As measured, NbB2 (P6/mmm) has a Young's modulus of 630 GPa. hexagonal niobium diboride was studied in GGA-PBEsol, where its shear modulus (Hill average) equals 225.3 GPa, its Young's modulus (Hill average) equals 541.6 GPa, its elastic constant C11 equals 631.0 GPa, its elastic constant C12 equals 113.8 GPa, its elastic constant C13 equals 193.5 GPa and its elastic constant C33 equals 469.2 GPa.
Within PET-OMAD-S (machine-learned potential), delafossite CuAlO2 in R-3m is found to have a shear modulus (Hill average) of 76.56 GPa, a Young's modulus (Hill average) of 201.1 GPa, a Poisson's ratio (Hill average) of 0.314, a longitudinal speed of sound in a polycrystal of 7.414 km/s, a transverse speed of sound in a polycrystal of 3.864 km/s and an elastic Debye temperature of 599.1 K.
Within GGA-PBEsol, K2NiF6 (potassium hexafluoronickelate(IV)) in Fm-3m is found to have a shear modulus (Hill average) of 12.14 GPa, a Young's modulus (Hill average) of 31.08 GPa, an elastic constant C11 of 38.53 GPa, an elastic constant C12 of 16.04 GPa and an elastic constant C44 of 12.77 GPa.
Within PET-OMAD-S (machine-learned potential), ordered Mg0.5Zn0.5O in Cm is found to have a shear modulus (Hill average) of 41.01 GPa, a Young's modulus (Hill average) of 111.2 GPa, a highest zone-centre vibration of the computed cell of 537.6 cm⁻¹, an energy of mixing from ZnO and MgO in the P63mc structure of -5.961 meV/atom, a Poisson's ratio (Hill average) of 0.356 and a longitudinal speed of sound in a polycrystal of 6.561 km/s.
Within PET-OMAD-S (machine-learned potential), KCuP in P63/mmc is found to have a shear modulus (Hill average) of 18.02 GPa, a Young's modulus (Hill average) of 47.74 GPa, an elastic constant C11 of 99.50 GPa, an elastic constant C12 of 73.04 GPa, an elastic constant C13 of 11.72 GPa and an elastic constant C33 of 59.21 GPa.
WVN in P4/nmm was studied in PET-OMAD-S (machine-learned potential), where its shear modulus (Hill average) equals 134.9 GPa, its Young's modulus (Hill average) equals 352.4 GPa, its elastic constant C11 equals 474.4 GPa, its elastic constant C12 equals 345.0 GPa, its elastic constant C13 equals 147.9 GPa and its elastic constant C33 equals 514.1 GPa.
As measured, ZnO (wurtzite, P63mc) has a shear modulus of 46 GPa (single crystal, average computed from measured stiffnesses) and a Young's modulus of 124 GPa (Voigt average from measured single-crystal stiffnesses). rock-salt zinc oxide was studied in PET-OMAD-S (machine-learned potential), where its shear modulus (Hill average) equals 71.32 GPa, its Young's modulus (Hill average) equals 188.0 GPa, its elastic constant C11 equals 238.9 GPa, its elastic constant C12 equals 138.3 GPa, its elastic constant C44 equals 90.15 GPa and its highest zone-centre vibration of the computed cell equals 456.0 cm⁻¹.
Within PET-OMAD-S (machine-learned potential), ordered Cd0.75Hg0.25S in P-4m2 is found to have a shear modulus (Hill average) of 16.14 GPa, a Young's modulus (Hill average) of 44.43 GPa, an elastic constant C11 of 87.32 GPa, an elastic constant C12 of 38.64 GPa, an elastic constant C13 of 53.92 GPa and an elastic constant C33 of 70.78 GPa.
Within PET-OMAD-S (machine-learned potential), Ta2AlB6 in R-3m is found to have a shear modulus (Hill average) of 162.1 GPa, a Young's modulus (Hill average) of 396.7 GPa, a highest zone-centre vibration of the computed cell of 925.2 cm⁻¹, a Poisson's ratio (Hill average) of 0.224, a longitudinal speed of sound in a polycrystal of 6.957 km/s and a transverse speed of sound in a polycrystal of 4.150 km/s.
Measurements on CaF2 (Fm-3m) at ambient pressure find a Young's modulus of 103 GPa, a C11 of 164 GPa, a C12 of 44 GPa (single crystal, 298 K, adiabatic) and a Poisson's ratio of 0.283 (polycrystal, 298 K, Hill average computed from single-crystal elastic constants). Measurements on CaF2 (fluorite, Fm-3m) at ambient pressure find a shear modulus of 41.8 GPa (isotropic polycrystalline average) and a C44 of 33.4 GPa (single crystal). Within PET-OMAD-S (machine-learned potential), CaF2 (calcium fluoride) in Fm-3m (at 16 GPa) is found to have a shear modulus (Hill average) of 56.17 GPa, a Young's modulus (Hill average) of 150.8 GPa, an elastic constant C11 of 254.2 GPa, an elastic constant C12 of 111.4 GPa, an elastic constant C44 of 47.82 GPa and a Poisson's ratio (Hill average) of 0.342.
Within GGA-PBEsol, alpha-quartz beryllium fluoride in P3121 is found to have a shear modulus (Hill average) of 21.74 GPa, a Young's modulus (Hill average) of 44.41 GPa, an elastic constant C11 of 42.10 GPa, an elastic constant C12 of 1.63 GPa and an elastic constant C13 of 1.33 GPa.
Zr2NbCN2 in P3m1 was studied in PET-OMAD-S (machine-learned potential), where its shear modulus (Hill average) equals 145.5 GPa, its Young's modulus (Hill average) equals 364.8 GPa, its elastic constant C11 equals 423.3 GPa, its elastic constant C12 equals 137.8 GPa, its elastic constant C13 equals 176.7 GPa and its elastic constant C33 equals 394.0 GPa.